DFT results

crystal; symmetry; case; functional; remark; result; observed
LaRbS2; R-3m, #166; -; DFT (PBEsol); -; "min. optical phonon freq. at Γ (imag. as negative) 68.49 cm-1; mean high-frequency relative permittivity 4.822; long-wavelength refractive index n∞ averaged over polarisation directions 2.196; birefringence Δn (ne − no) -0.275"; -
Rb; Im-3m; -; DFT (PBEsol); -; "single-crystal elastic constant C44 2.04 GPa; Voigt-Reuss-Hill Poisson ratio ν_VRH 0.357"; C44 = 1.71 GPa (cubic, single crystal, 170 K), Poisson's ratio = 0.3 (bcc, 298 K)
Sn8SSe5Te2; Pm; on the lattice of Ge8SSe5Te2; rev-vdW-DF2; -; "average nearest-neighbour interatomic distance 2.744 Å; mean Sn-site bond distance (CN = 3) 2.791 Å"; -
PbSrCl4; R-3m, #166; +1.5% axial strain in the [11-20] direction; DFT-LDA; -; "strain energy 0.594 meV atom⁻¹; σ (uniaxial, tension positive) 0.484 GPa"; -
Fe3O5; Amm2; -; MACE-MPA-0 (machine-learned potential); doubtful; min. optical phonon freq. at Γ (imag. as negative) 106.4 cm-1; -
FeMoB; P-62m, #189; -; DFT (PBEsol); -; "mass per unit volume 8.874 g/cm3; average nearest-neighbour interatomic distance 2.218 Å; unit-cell edge length a 5.869 Å; unit-cell parameter c 3.060 Å; mean Mo-site bond distance (CN = 11) 2.475 Å"; -
Sr2HfTiO6; I4/m; +2% biaxial strain in the (110) plane; PBEsol+U; -; atomic volume 13.1 A^3/atom; -
Ag2TmB2C; I4/mmm, #139; -; DFT (PBE); -; atomic volume 14.0 A^3/atom; -
CSiO4; F-43m; -; DFT (PBE); -; E_f -1.67 eV per atom; -
Ni3Al4; C2/m; -; SevenNet-l3i5 (machine-learned potential); -; E_f -0.48 eV per atom; -
YIn2GaO6; R3; -; MACE-MPA-0 (machine-learned potential); -; "single-crystal elastic constant C44 60.81 GPa; Voigt-Reuss-Hill Poisson ratio ν_VRH 0.324; longitudinal acoustic velocity (polycrystalline average) 6.171 km s⁻¹; polycrystalline shear wave velocity 3.150 km s⁻¹; elastic Debye temperature θD 448.8 K"; -
RbCaClI2; P4/mmm; at 4 GPa; hybrid DFT (HSE06); -; calculated lowest direct bandgap 5.229 eV; -
γ-CuBr; F-43m, #216; +1.6% axial strain in the [110] direction; PET-MAD-S 1.6 (machine-learned potential); -; atomic volume 22.6 A^3/atom; unstrained CuBr (F-43m): volume = 23.09 Å³/atom (diffraction)
Pb6PAs3; R-3m; +1.5% biaxial strain in the (0001) plane, other dimensions held; DFT (PBE); -; "strain energy 3.680 meV atom⁻¹; ⟨σ∥⟩ (tension positive) 1.157 GPa"; -
SrZrO3; Pm-3m; on the lattice of SrTiO3; hybrid DFT (HSE06); -; calculated energy band gap 5.28 eV; -
CuAlCl4; Cmmm; -; PBE+D3(BJ); -; "mass per unit volume 3.142 g/cm3; average nearest-neighbour interatomic distance 2.341 Å; unit-cell edge length a 7.836 Å; unit cell dimension b 8.948 Å; unit-cell parameter c 3.502 Å; average distance from the Cl site to its first coordination shell 2.351 Å"; -
Ni6BSi2; P-62m, #189; (0001) in-plane biaxial strain of -1%; DFT (PBE); -; εzz (z normal to the (0001) plane) 1.744 %; -
Pb2Cs2Cl3Br3; P-4m2, #115; -; hybrid DFT (HSE06); -; calculated energy band gap 2.37 eV; CsPbBr1.5Cl1.5 (alloy, Pnma): band gap = 2.6 eV (diffuse reflectance)
TiZr2HfO8; P2/m, #10; (001) in-plane biaxial strain of -1%; PET-OMat-S (machine-learned potential); -; "strain energy 2.302 meV atom⁻¹; ⟨σ∥⟩ (tension positive) -3.009 GPa"; -
MoWO6; -; 2D sheet; DFT-LDA; doubtful; electron affinity χ 8.90 eV; -
Pt2CoMo3Si3; P3m1, #156; -; DFT (PBE); -; D(E) averaged from about 0.2 eV below to about 0.2 eV above EF 0.433 states/eV per atom; -
SnZrCa2O6; I4/m, #87; with the lattice vectors of Ca2ZrTiO6; DFT (r2SCAN); -; calculated lowest direct bandgap 5.356 eV; -
Zn2SeTe; P3m1, #156; -1.5% (11-20) biaxial strain, out-of-plane dimension fixed; hybrid DFT (HSE06); -; calculated energy band gap 1.31 eV; unstrained ZnSe0.5Te0.5 (alloy, F-43m): band gap = 2.12 eV
hexagonal Rb3Sb; P63/mmc; -; HSE06@PBE; -; calculated energy band gap 0.64 eV; Rb3Sb (cubic, Li3Bi type, Fm-3m): band gap = 1.0 eV (p-type)